HSE predicts that the (110) surface plane of In$_2$Sc$_3$Te$_6$ (C2/m) (11.9 Å thick film) (remark: doubtful: it includes the strain energy of another functional's geometry) has a γ$_{surf}$ of 0.33 J m⁻².

r²SCAN gives Ga$_\text{Pt}$ (11-fold site) in GePt$_2$ (P31m) (1 out of 18) an energy of substitution of 0.26 eV.

PET-MAD-S 1.6 (machine-learned potential) gives AlCu$_6$Zn$_5$ (Cmmm) a Hill shear modulus of 40.46 GPa, an E$_{VRH}$ of 108.9 GPa, a ν (Hill average) of 0.345, a longitudinal wave velocity of the polycrystalline aggregate of 4.586 km/s, an isotropic aggregate V$_S$ of 2.229 km/s and a Debye temperature Θ$_D$ from the average sound velocity of 321.4 K.

WC predicts that Co$_\text{B}$ in zinc-blende BN (dopant: Co, 12.5%) has a total spin moment per cell of 2 Bohr magnetons and a largest atomic spin magnetic moment of 1.387 Bohr magnetons.

PET-OMat-S (machine-learned potential) predicts that AuNZr$_3$ (Pm-3m) has a bulk modulus of 158 GPa.

PET-MAD-S 1.6 (machine-learned potential) gives the (11-20) surface plane of ClH$_2$Y (P6/mmm) (3.8 Å thick film) a γ$_{surf}$ of 0.44 J m⁻².

GGA-PBEsol predicts that Nb$_\text{Al}$ in L12 Al$_3$Ti (Pm-3m) (1 out of 24) has a N(E) within ~0.4 eV of E$_F$ of 0.520 states/eV per atom.

In experiments on undoped Al2Fe3Si3 (P-1), the band gap is 0.18 eV (polycrystal, Arrhenius plot of resistivity). DD-PBE0 predicts that Ge$_\text{Si}$ (6-fold site) in Al$_2$Fe$_3$Si$_3$ (P-1) (1 out of 12) has a computed largest energy gap near the Fermi level of 0.468 eV and a computed highest occupied to lowest unoccupied eigenvalue gap of 0.468 eV.